DFT results

Q: What does HSE06 give for the Hg₄ZnTe₅(11-20) surface (R3m, no. 160) (9.1 Å thick)?
A: The calculated bandgap energy is 1.45 eV.

As measured, Mg0.5Zn0.5O (alloy) has a band gap of 4.5 eV (film).
Q: What does PBE give for the MgZnO₂(001) surface (I4₁/amd, no. 141) (8.6 Å thick)?
A: The calculated bandgap energy is 1.28 eV.

Q: What does HSE06 give for the CdHgZnSe₃(11-20) surface (P3m1, no. 156) (4.3 Å thick)?
A: The calculated bandgap energy is 2.55 eV.

Task: estimate the HSE06 result for the (010) surface of Ge3STe2 (Cm) (6.1 Å film).
Answer: calculated bandgap energy 0.81 eV

Measurements on bulk GaN (wurtzite, P63mc) find a band gap of 3.4 eV (optical).
Q: What does HSE06 give for the rock-salt gallium nitride(001) surface (10.7 Å thick)?
A: The calculated bandgap energy is 0.89 eV.

Q: What does PBEsol give for CaMg₂Bi₂ (P-3m1, no. 164) (remark: doubtful)?
A: The calculated bandgap energy is 0.58 eV.

When bulk PtSi (B31, Pnma) is measured, the band gap is 0 eV (a metal, no gap).
Task: estimate the PBEsol result for the MnP-type platinum silicide(100) surface (16.8 Å thick).
Answer: calculated bandgap energy 0.00 eV

Measurements on Ba2YNbO6 (Fm-3m) find a band gap of 3.8 eV (powder, diffuse reflectance).
Task: estimate the PW91 result for BYNO (Ba₂YNbO₆) (Fm-3m, no. 225).
Answer: calculated bandgap energy 2.99 eV